Calculated properties

Calculations on triclinic In₂ZnSeS₃ (space group P1) with HSE yield a calculated least direct gap of 2.35 eV.

Calculations on cubic zinc thioaluminate (space group Fd3̄m) with r2SCAN+rVV10 yield a volume of 17.8 Å³ per atom. Measurements on it find a volume of 17.88 Å³/atom (diffraction).

With r2SCAN+U, we obtain for Dy2MnTcO6 (space group P21/c) (temperature: 300) a share of the heat-carrying phonons' scattering that is by four-phonon collisions at 300 K by the Boltzmann equation in r2SCAN+U of 18.0 % and a free path beyond which half of the heat is carried at 300 K by the Boltzmann equation in r2SCAN+U of 30.7 nm.

Calculations on Al2GeTe (space group I-42d) with derived from AMSET without the carriers' screening of phonons (r2SCAN's bands fitted to HSE06's, with spin-orbit coupling), and from the phonons' Boltzmann equation (r2SCAN) yield a peak figure of merit with electrons at 900 K for the lattice scaled from 300 K of 0.4298.

With r²SCAN, we obtain for tetragonal Hf₄YN₅ (space group I4/m) a magnetic moment of 0.00 μB per atom.

With r²SCAN, we obtain for orthorhombic Al₂ZnGeN₄ (space group Pmn2₁) a calculated band gap of 3.54 eV.

With r2SCAN+rVV10, we obtain for orthorhombic In₄Hg₂Rb (space group Cmmm) a magnetic moment of 0.00 μB per atom.

With Eliashberg theory (on r2SCAN's linear response, with PBEsol's spin-orbit correction), we obtain for Hf2GaN (space group P63/mmc) a Sommerfeld coefficient γ in r2SCAN, with any correction for spin-orbit coupling of 3.90 mJ/(mol K²), a superconducting temperature by anisotropic Eliashberg theory in r2SCAN, with any correction for spin-orbit coupling of 0.5 K, an electron-phonon coupling λ of 0.40, a superconducting temperature by isotropic Eliashberg theory of 0.3 K, a London penetration depth without defects in r2SCAN, with any correction for spin-orbit coupling of 56 nm and a coherence length without defects in r2SCAN, with any correction for spin-orbit coupling of 1870 nm.

Calculations on orthorhombic Rh₅SrAs₂ (space group Immm) with r2SCAN, quasi-harmonic to first order yield a mean linear thermal expansion at 300 K by r2SCAN of 11.7 10⁻⁶/K, a mean linear thermal expansion from 300 to 1000 K by r2SCAN of 12.1 10⁻⁶/K, a mean Grüneisen parameter at 300 K by r2SCAN of 2.22 and a thermal pressure coefficient at 300 K by r2SCAN of 5.24 MPa/K.

With Boltzmann equation in r2SCAN+rVV10, we obtain for monoclinic HgMg₂Te₃ (space group Cc) a ratio of the best direction's lattice thermal conductivity to the worst's at 300 K by the Boltzmann equation in r2SCAN of 1.21, a lattice thermal conductivity in its worst direction at 300 K by the Boltzmann equation in r2SCAN of 1.06 W/(m K), a mean width of the phonons, as a share of their frequency, at 300 K by the Boltzmann equation in r2SCAN of 2.86 % and a mean lattice thermal conductivity in r2SCAN with dispersion forces at 300 K of 1.18 W/(m K).

With r²SCAN, we obtain for monoclinic zirconium dioxide (space group P2₁/c) a density of 5.78 g/cm³, an energy above competing phases of -364 meV/atom and a cohesive energy of 7.53 eV/atom. In experiments on ZrO2 (P21/c), the density is 5.82 g/cm³ (baddeleyite, mineral) and the cohesive energy is 7.59 eV per atom (atomization enthalpy at 298 K, from measured heats, thermochemical cycle).

With r2SCAN, with independent particles, we obtain for orthorhombic IrY₃ (space group Pnma) a film's extinction coefficient k at 193 nm of 1.54, a film's refractive index n at 193 nm of 1.10 and a thickness for an optical density of 3 at 193 nm of 73 nm.

Calculations on a triclinic magnesium metavanadate(100) slab (space group P1̄) with r²SCAN yield a surface energy of 0.68 J/m².

With r²SCAN, we obtain for rhombohedral chromium(III) fluoride (space group R3̄c) a density of 3.87 g/cm³, an energy above competing phases of -206 meV/atom and a cohesive energy of 4.64 eV/atom. Measurements on it find a density of 3.8 g/cm³ (288 to 298 K) and a cohesive energy of 4.35 eV per atom (heats of formation).

With derived from AMSET without the carriers' screening of phonons (r2SCAN's bands fitted to HSE06's, with spin-orbit coupling), and from the phonons' Boltzmann equation (r2SCAN), we obtain for tetragonal Zn₂SiS₄ (space group I4̄) (temperature: 600, bands: hse06, carriers: holes, doping: 19) a peak figure of merit with holes at 600 K for the lattice scaled from 300 K of 0.098.

With r²SCAN, we obtain for hexagonal Pt₅La (space group P6/mmm) a phonon-limited resistivity at 300 K of 22.2 μΩ cm.